Simulation summary

β-Li3PO4 [Pmn21], -3% uniaxial strain along [100], other dimensions held | G0W0+BSE | binding energy of the lowest direct exciton: 1.329 eV | refractive index at 589 nm with excitons: 1.610 [expt.: unstrained Li3PO4 (Pmn21): refractive index 1.558 (at 589 nm, middle principal value, optical mineralogy)]
Ba2Zn2GeSn [P-6m2, no. 187], -1.5% uniaxial strain along [0001] | SevenNet-l3i5 (machine-learned potential) | energy relative to the unstrained cell: 0.569 meV/atom | uniaxial stress, positive in tension: -0.395 GPa